Simulation summary

According to DFT (PBEsol), NiCo4Rh [P3m1] (uniaxial [1-100] strain of +0.75%) has a lattice constant a of 2.529 Å, a lattice parameter c of 12.10 Å, a crystallographic density Dx of 9.890 g/cc, an average distance from each atom to its closest neighbor of 2.446 Å, a shortest bond length from Rh to its first coordination sphere of 2.510 Å and a distance from rhodium to the furthest atom in its first coordination sphere of 2.593 Å. According to DFT (PBEsol), Al2AsP [R3m] (+1.5% biaxial strain in the (11-20) plane) (remark: without LO-TO splitting) has a maximum zone-center phonon frequency (no LO-TO splitting) of 427 cm-1. According to SevenNet-l3i5 (machine-learned potential), PdNi4Zr [F-43m] has a mean atomic volume of 13.1 A^3/atom. Experiment gives Ni (Fm-3m) a shear modulus of 85.8 GPa, a Young's modulus of 210 GPa (298 K) and a C11 of 261 GPa. At the DFT (PBE) level, Ni [Fm-3m] shows an electronic DOS in a window of about ±0.2 eV centered on the Fermi energy of 1.683 states/eV per atom, a mean Fermi velocity ⟨vF⟩ of 2.806 10⁵ m/s, a spin polarization near EF of -79.03 %, a polycrystalline shear modulus in the Voigt-Reuss-Hill approximation of 95.45 GPa, a VRH-averaged elastic modulus E of 246.9 GPa and a single-crystal elastic constant C11 of 278.7 GPa. According to DFT (PBEsol), Rh3O4 [Fd-3m] (on the lattice of Co3O4) has a single-crystal elastic constant C11 of 284.0 GPa, a single-crystal elastic constant C12 of 698.5 GPa and a single-crystal elastic constant C44 of -308.6 GPa. According to DFT (PBEsol), a 2D form of MoSSe has a CBM depth below vacuum of 4.02 eV. According to DFT (PBEsol), Nb2TaC3 [P-3m1] has a mean atomic volume of 11.0 A^3/atom. At the RPBE level, ordered Cd0.5Hg0.5Se0.5Te0.5 [Pmm2] (remark: doubtful: it includes the strain energy of another functional's geometry) shows an energy per atom referenced to the I-4m2 structure of -5.14 meV atom⁻¹. At the DFT (PBEsol) level, Pb7S4Se3 [R3m] shows a mean atomic volume of 26.8 A^3/atom. At the DFT (PBE) level, FeRuBi2O6 [R3] shows a lattice constant a of 5.665 Å, a lattice parameter c of 13.85 Å, a crystallographic density Dx of 8.682 g/cc, an average distance from each atom to its closest neighbor of 2.088 Å, a shortest bond length from Fe to its first coordination sphere of 1.986 Å and a distance from iron to the furthest atom in its first coordination sphere of 2.185 Å. According to DFT (PBE), GaRhTi2 [Pmmm] has an electronic DOS in a window of about ±0.2 eV centered on the Fermi energy of 1.002 states/eV per atom and a mean Fermi velocity ⟨vF⟩ of 2.879 10⁵ m/s. According to SevenNet-0 (machine-learned potential), LiCSe2 [P21/c] (remark: doubtful: it relaxed to a cell whose proportions differ from the given one's by over 8%) has a mean atomic volume of 19.8 A^3/atom. At the r2SCAN meta-GGA level, ZnSiN2 [R3m] shows a theoretical bandgap of 1.01 eV. According to PET-OMat-S (machine-learned potential), Cd6S3Se2Te [Cm] (uniaxial [001] strain of -0.5%) has a strain energy per atom of 0.090 meV atom⁻¹ and an axial stress under uniaxial loading (tensile positive) of -0.198 GPa. According to DFT (PBE), In2S [Pn-3m] (remark: without LO-TO splitting) has a maximum zone-center phonon frequency (no LO-TO splitting) of 106 cm-1. According to DFT (PBE), FePd4 [R-3m] has a crystallographic density Dx of 10.80 g/cc, an average distance from each atom to its closest neighbor of 2.681 Å, a lattice constant a of 2.767 Å, a lattice parameter c of 33.51 Å and a ⟨d⟩ from the Pd site to its 12 NNs of 2.772 Å. Experiment gives CuCaP (hexagonal, planar Cu-P sheets, P63/mmc) an optical gap of 2.5 eV (film, optical transmission and reflection). At the DFT (PBEsol) level, CuCaP [P6_3/mmc] (+1% biaxial (0001) strain at constant perpendicular cell length) shows a theoretical bandgap of 0.00 eV. According to PET-OMAD-S (machine-learned potential), V6SiAs [Pm-3] (under uniaxial strain of -1.5% in the [001] direction, other dimensions fixed) has a strain energy per atom of 2.982 meV atom⁻¹ and an axial stress under uniaxial loading (tensile positive) of -5.169 GPa. According to DFT (PBE), GaY2BN4 [Cm] has an electron band mass of 0.35 m₀. In experiments on unstrained ZnS (zincblende, F-43m), the band gap is 3.54 eV (300 K, direct). At the HSE06 hybrid DFT level, zincblende ZnS (-1.2% (001) biaxial strain) shows a theoretical Eg^dir of 3.483 eV. Experiment gives unstrained Se (gray (metallic), hexagonal, P3121) a density of 4.81 g/cm³ (293 K). According to DFT (PBEsol), Se [Pmma] (+0.75% (010) biaxial strain) has a lattice constant a of 7.947 Å, a lattice parameter b of 2.763 Å, a lattice parameter c of 4.069 Å, a crystallographic density Dx of 5.870 g/cc, an average distance from each atom to its closest neighbor of 2.650 Å and a shortest bond length from Se to its first coordination sphere of 2.650 Å. At the r2SCAN meta-GGA level, NbPbS2 [P63/mmc] shows a crystallographic density Dx of 6.864 g/cc, an average distance from each atom to its closest neighbor of 2.591 Å, a lattice constant a of 3.380 Å, a lattice parameter c of 17.81 Å and a ⟨d⟩ from the Nb site to its 6 NNs of 2.482 Å. At the PW91 level, Ag5CuSn2 [Pmm2] (+1% uniaxial strain along [010]) shows an electronic DOS in a window of about ±0.2 eV centered on the Fermi energy of 0.283 states/eV per atom. At the SevenNet-l3i5 (machine-learned potential) level, ordered PtGe0.5Si0.5 [Pmn2_1] (+0.5% (010) biaxial strain) shows a strain energy per atom of 0.297 meV atom⁻¹ and a mean in-plane normal stress in the tension-positive convention of 0.584 GPa. At the DFT (PBEsol) level, ZnNi4O5 [Immm] (-0.75% (001) biaxial strain) shows an electronic DOS in a window of about ±0.2 eV centered on the Fermi energy of 0.655 states/eV per atom, a spin polarization near EF of -18.98 %, a highest spin moment of any atom of 1.334 μB, a strain energy per atom of 0.363 meV atom⁻¹ and a mean in-plane normal stress in the tension-positive convention of -0.734 GPa. At the DFT (PBEsol) level, Pb3S2Se [P-3m1] shows a single-crystal elastic constant C33 of 82.98 GPa, a single-crystal elastic constant C44 of 49.92 GPa, a Voigt-Reuss-Hill Poisson ratio ν_VRH of 0.266, a polycrystalline P-wave velocity of 3.555 km s⁻¹, a polycrystalline transverse sound velocity of 2.006 km s⁻¹ and a Debye temperature ΘD from the average sound velocity of 222.6 K. At the DFT (PBEsol) level, HfGeSi4N8 [I-4] (under uniaxial strain of +1.5% in the [001] direction, other dimensions fixed) shows an average distance from each atom to its closest neighbor of 1.774 Å, a shortest bond length from Hf to its first coordination sphere of 2.003 Å and a distance from hafnium to the furthest atom in its first coordination sphere of 2.003 Å. At the PET-MAD-S 1.6 (machine-learned potential) level, PbMg2Ba [P4/mmm] shows a compression modulus of 27 GPa. According to DFT (PBE), L12 NiPt3 [Pm-3m] (+1% (001) biaxial strain) has a mean atomic volume of 14.7 A^3/atom. According to MACE-MPA-0 (machine-learned potential), ordered Mg0.5Zn0.5SnO3 [R3] has a softest optical mode frequency at q = 0 (negative if unstable) of 117.9 cm-1. According to rev-vdW-DF2, MoSeTe [P-6m2] (+2% biaxial (0001) strain at constant perpendicular cell length) (remark: without LO-TO splitting) has a maximum zone-center phonon frequency (no LO-TO splitting) of 321 cm-1. According to DFT (PBEsol), PbInLi2 [Fm-3m] has a polycrystalline P-wave velocity of 3.015 km s⁻¹, a polycrystalline transverse sound velocity of 1.619 km s⁻¹ and a Debye temperature ΘD from the average sound velocity of 197.4 K.